First-principles data

1. MgZn5O6 (#156), +1% axial strain in the [1-100] direction: HSE06@PBE calculated direct band gap 2.791 eV
2. tantala (Ta2O5) (#59), biaxial ε_∥ = +2.4%, (001) plane: DFT (PBEsol) atomic volume 14.5 A^3/atom; vs measured: unstrained Ta2O5 (Pmmm): volume = 12.73 Å³/atom (diffraction)
3. Hf3ZrTi2N6 (C2/m): DFT (PBEsol) D(E) averaged from about 0.4 eV below to about 0.4 eV above E_F 0.378 states/eV per atom
4. lutetium monosulfide (LuS) (#216): RPBE atomic volume 27.0 A^3/atom; vs measured: LuS (Fm-3m): volume = 19.12 Å³/atom (diffraction)